Simulation summary

Q: What does PET-OMAD-S+D3(BJ) (machine-learned potential) give for ZrI4 (C2/c) ((001) plane strained biaxially by -0.75%)?
A: The energy relative to the unstrained cell is 0.452 meV/atom and the mean in-plane stress, positive in tension is -0.296 GPa.

Task: estimate the PBE+D3(BJ) result for LiAgCl2 (R-3m) (-3% strain along the [0001] axis, no transverse cell relaxation).
Answer: mean electron effective mass 0.38 electron masses

Task: estimate the r²SCAN result for Sc2O3 (R3m) (+2.4% strain along the [11-20] axis, no transverse cell relaxation).
Answer: calculated smallest direct gap 3.986 eV
In experiments on unstrained Sc2O3 (Ia-3), the band gap is 6.0 eV (approximate).

Task: estimate the GGA-PBEsol result for InB2PAs2 (P3m1).
Answer: volume 17 Å³ per atom

Q: What does GGA-PBEsol give for TiO2 (P42/nmc) (at 4 GPa)?
A: The volume is 9 Å³ per atom.
In experiments on TiO2 (P42/mnm) at ambient pressure, the volume is 10.38 Å³/atom (diffraction).

Task: estimate the optB88-vdW result for WSe3 (P4/ncc) ((001) plane strained biaxially by -1%).
Answer: volume 29 Å³ per atom

Task: estimate the PBEsol+D3(BJ) result for ordered AlTe0.5Se0.5 (R3m).
Answer: volume 26 Å³ per atom

Task: estimate the GGA-PBE result for a sheet of GeS (remark: doubtful: it relaxed to a cell whose proportions differ from the given one's by over 8%).
Answer: hole mass (harmonic mean over directions) 0.373 m_e

Q: What does GGA-PBEsol give for ordered Hf0.5Zr0.5O2 (P-4m2)?
A: The volume is 11 Å³ per atom.

Q: What does SevenNet-0 (machine-learned potential) give for L12 FeNi3 (+1% [001] uniaxial strain)?
A: The energy relative to the unstrained cell is 0.318 meV/atom and the uniaxial stress, positive in tension is 0.950 GPa.

Q: What does AM05 give for CsCu2Cl3 (Cmcm) (remark: doubtful: it relaxed to a cell whose proportions differ from the given one's by over 8%)?
A: The volume is 26 Å³ per atom.
Measurements on it find a volume of 26.35 Å³/atom (diffraction).

Task: estimate the MACE-MPA-0 (machine-learned potential) result for MnFe2 (P-3m1).
Answer: volume 11 Å³ per atom

Q: What does GGA-PBE give for NaCaAsO4 (Pnma) ((001) plane strained biaxially by +4.5%) (remark: doubtful)?
A: The energy relative to the unstrained cell is 19.80 meV/atom.

Task: estimate the Tersoff (force field) result for wurtzite GaN (P63mc) (-0.75% biaxial strain in the (0001) plane).
Answer: energy relative to the unstrained cell 1.708 meV/atom and mean in-plane stress, positive in tension -3.233 GPa

Task: estimate the PBEsol+D3 result for ordered HgS0.5Se0.5 (P3m1) (remark: without LO-TO splitting).
Answer: highest zone-center phonon frequency 290 cm⁻¹

Task: estimate the GGA-PBEsol result for orthorhombic BiF3 ((001) plane strained biaxially by +2%).
Answer: lattice constant a 6.889 Å, lattice constant b 7.315 Å, lattice constant c 4.324 Å and density 8.108 g/cm³
As measured, BiF3 (Pnma) has a = 6.56, b = 7.017, c = 4.845 Å (powder XRD, on the paper's own axes). As measured, unstrained BiF3 (phase not stated) has a density of 8.3 g/cm³.

Q: What does GGA-PBEsol give for RuIr (R-3m)?
A: The density is 17.77 g/cm³, the mean distance to the nearest neighbour is 2.681 Å, the lattice constant a is 2.681 Å, the lattice constant c is 13.21 Å and the mean distance from the Ir site to its 12 nearest neighbours is 2.686 Å.

Task: estimate the PET-OMat-S (machine-learned potential) result for Pt2CoIrSi8 (R3m).
Answer: lowest optical phonon at the zone centre (negative if imaginary) 31.33 cm⁻¹

Task: estimate the r²SCAN result for Pt4CoAl3 (P3m1).
Answer: net magnetic moment 0.2 μB per atom

Q: What does GGA-PBE give for ordered W0.5Mo0.5O3 (Cmm2) (at 3 GPa)?
A: The lattice constant a is 10.74 Å, the lattice constant b is 10.76 Å, the lattice constant c is 3.903 Å, the density is 5.531 g/cm³, the mean distance to the nearest neighbour is 1.783 Å and the shortest distance from Mo to its first shell of neighbours is 1.736 Å.

Task: estimate the LDA result for Pb2TiSnO6 (P4/mmm).
Answer: formation energy -2.2 eV per atom

Task: estimate the GGA-PBE result for WTiSi2 (Pm).
Answer: calculated band gap 0.0 eV

Task: estimate the SevenNet-l3i5 (machine-learned potential) result for BaMgAs (I4/mmm).
Answer: formation energy -0.4 eV per atom

Q: What does HSE give for an atomically thin sheet of Bi3SbTe6 (in-plane strain: +1.5%, biaxial)?
A: The calculated band gap is 1.2 eV.